Computed values

Sn2P (space group I41/amd, tetragonal), (001) biaxial strain, ε = +1.5% | RPBE | density of states within about 0.2 eV of the Fermi energy: 0.384 states/eV per atom
AlGe2TaO6 (space group Fm-3m, cubic), at a pressure of 7.5 GPa | r2SCAN+rVV10 | direction-averaged hole mass mh (harmonic mean): 0.419 m0
AlBP2 (space group P3m1, trigonal) | PBEsol | theoretical density: 2.623 g cm⁻³ | average nearest-neighbor distance: 2.080 Å | unit cell dimension a: 3.488 Å | c-axis lattice parameter: 5.993 Å | avg. NN distance at the Al site (4 neighbors): 2.290 Å
Ag3PO4 (space group C2/c, monoclinic), (010) biaxial strain, ε = -1% | PBE | electron effective mass m*: 0.58 m0
Se (space group R-3, rhombohedral) | LDA | atomic volume: 24.7 Å³ per atom; vs observed: volume = 27.51 Å³/atom (diffraction)
TiMoN2 (space group P-6m2, hexagonal) | CHGNet 0.3.0 (machine-learned potential) | atomic volume: 10.0 Å³ per atom
Ga7PAs6 (space group R3m), -1.2% biaxial strain in the (0001) plane | PET-MAD-S 1.6 (machine-learned potential) | atomic volume: 22.0 Å³ per atom
TaNb2W4Al (space group P4/mmm, tetragonal), (110) biaxial strain, ε = +1.2% | r²SCAN | atomic volume: 16.8 Å³ per atom
CoNiSi4 (space group I41/amd, tetragonal), under uniaxial strain of -1.6% in the [110] direction | rSCAN | density of states within about 0.4 eV of the Fermi energy: 0.180 states/eV per atom
ordered W0.375Mo0.625N (space group P-6m2, hexagonal) | r²SCAN | atomic volume: 10.1 Å³ per atom
TiHfSi (space group P63/mmc, hexagonal) | PBEsol | GH: 85.65 GPa | Young's modulus (Voigt–Reuss–Hill average): 215.6 GPa | C11: 272.0 GPa | C12: 108.6 GPa | C13: 83.96 GPa | C33: 246.4 GPa
Sc2Sb2S3Te3 (space group C2/m, monoclinic) | PBE+D3(BJ) | theoretical density: 5.185 g cm⁻³ | average nearest-neighbor distance: 2.685 Å | unit cell dimension a: 19.25 Å | lattice parameter b: 3.920 Å | c-axis lattice parameter: 6.935 Å | conventional unit cell angle β: 96.12 °
SnSi9C2 (space group Cm), -3% uniaxial strain along [010] | PBEsol | atomic volume: 16.9 Å³ per atom
beta-Sn (space group I41/amd, tetragonal), at a pressure of 3 GPa | PBEsol+D3(BJ) | density of states within about 0.2 eV of the Fermi energy: 0.439 states/eV per atom | Fermi velocity averaged over the Fermi surface: 13.37 10⁵ m/s
ordered Zr0.5Ti0.5Si (space group P21/m, monoclinic), (010) biaxial strain, ε = +1% | PBEsol | density of states within about 0.2 eV of the Fermi energy: 0.333 states/eV per atom
SrBeTiPb2 (space group P4/nmm, tetragonal), (001) biaxial strain, ε = -0.75% | PBEsol (remark: doubtful) | density of states within about 0.2 eV of the Fermi energy: 0.695 states/eV per atom | highest spin moment of any atom: 0.775 μ_B